compound & space group & case & measured & theory & remark & result \\
\hline
cubic Li2CuAs & Fm-3m & on the lattice of Li2NaAs & - & SevenNet-0 (machine-learned potential) & without LO-TO splitting & ω_max(Γ) 265 cm^-1 \\
orthorhombic TiSiTaC3 & Imm2 & - & - & PW91 & - & average DOS within approximately ±0.4 eV of the Fermi level 0.365 states/eV per atom \\
trigonal InGa2P3 & P3m1 & +1% biaxial strain in the (0001) plane & - & PBEsol+D3(BJ) & - & mean atomic volume 21.9 Å^3/atom \\
trigonal Sn3S2Te & P-3m1 & - & - & DFT (LDA) & - & lowest zone-centre optic mode frequency (negative when imaginary) -49.71 cm^-1 \\
hexagonal TaWMo2C4 & P-6m2 & -3% uniaxial strain along [1-100] & - & DFT-PBEsol & - & average transverse strain 1.213 % \\
tetragonal Pb3S2Se & I4/mmm & - & - & SevenNet-0 (machine-learned potential) & without LO-TO splitting & ω_max(Γ) 166 cm^-1 \\
trigonal La2MgIn9 & P-3m1 & +3% biaxial strain in the (0001) plane & - & DFT-r2SCAN & - & average DOS within approximately ±0.4 eV of the Fermi level 0.526 states/eV per atom; average in-plane normal stress (+ tensile, − compressive) 2.590 GPa \\
hexagonal NiCuIn & P63/mmc & - & - & DFT-PBE & - & ΔEf 0.03 eV per atom \\
rhombohedral In2GaAlN4 & R3m & - & - & DFT-PBEsol & - & mean atomic volume 13.2 Å^3/atom \\
ScAlO3 & Cm & +0.75% biaxial strain in the (100) plane & unstrained ScAlO3 (perovskite, Pnma): density = 4.28 g/cm³ & DFT-PBEsol & - & unit cell dimension a 12.41 Å; lattice parameter b 3.133 Å; c-axis length 5.958 Å; crystallographic density Dx 3.561 g/cm^3; avg. NN distance rNN 1.868 Å; shortest Al–neighbor distance in the first coordination shell 1.814 Å \\
trigonal Al3NP2 & P3m1 & - & - & DFT-r2SCAN & - & C33 252.5 GPa; C44 49.81 GPa; Poisson's ratio (Hill) 0.281; Vickers hardness HV from an empirical formula 8.343 GPa; longitudinal sound velocity vl (polycrystalline) 8.393 km s⁻¹; vt (polycrystal) 4.630 km s⁻¹ \\
zinc-blende BP & - & +2.4% biaxial strain in the (001) plane & BP (F-43m): smallest direct gap = 4.25 eV (film, photo- and electroreflectance) & WC & - & calculated Eg^dir 3.025 eV \\